Compound  Space group  System  Method  Theoretical smallest direct gap [eV]  experiment
layered rock-salt sodium indate  -  same cell size and shape as CuInO₂  GGA-PBEsol  1.298  NaInO2 (R-3m): optical gap 3.85 eV (from a Tauc plot, at an unstated temperature, by diffuse reflectance, on a powder)
fluorite-type silicon dioxide  -  -  HSE06@PBE  3.654  SiO2 (P42/mnm): optical gap 8.75 eV (single crystal, 290 K, optical absorption threshold)
nitratine (sodium nitrate)  R3̄c  -  GLLB-SC  5.846  -
GaBAsSb  R3m  -  GGA-PBEsol  0.795  -
elpasolite InNaCs₂F₆  -  -  HSE06@PBE  7.852  -
NaLi2P  Fm-3m  -  GW (G₀W₀@PBE)  3.409  -
Al₂InNAs₂  I4̄m2  ε_biax = +2% in the (001) plane, all other strains zero  HSE  0.391  -
CuAu-ordered InGaP2  P-4m2  +3% biaxial strain in the (001) plane, other dimensions held  LAK  1.264  unstrained InGaP2 (alloy, F-43m): band gap 1.9 eV (295 K)
rock-salt strontium selenide  -  -0.8% [110] uniaxial strain  GGA-PBEsol  2.579  unstrained SrSe (NaCl type, Fm-3m): smallest direct gap 4.47 eV (single crystal, 2 K, direct gap at X point)
c-boron arsenide  -  (110)-plane biaxial strain: +1.2%  GW (G₀W₀@PBE)  3.850  unstrained BAs (F-43m): smallest direct gap 4.12 eV (298 K, ellipsometry)
β-lithium antimonide  -  -  GW (G₀W₀@LDA)  3.171  Li3Sb (Fm-3m): smallest direct gap 3.1 eV (film, optical)
ordered Mg₀.₅Hg₀.₅S  P4̄m2  -  GW (G₀W₀@PBE)  1.982  -
rorisite (CaFCl)  -  -  GGA-PBEsol  5.515  -
diamond (carbon)  -  -0.8% [001] uniaxial strain  GW (G₀W₀@PBE)  7.233  unstrained C (diamond, Fd-3m): smallest direct gap 7.3 eV
zinc-blende gallium antimonide  -  under 8 GPa pressure  r²SCAN+D4  1.368  GaSb (zincblende, F-43m) at ambient pressure: band gap 0.81 eV (4 K)
3C-silicon carbide  -  -  revPBE  4.577  smallest direct gap 6.0 eV (cubic, 300 K)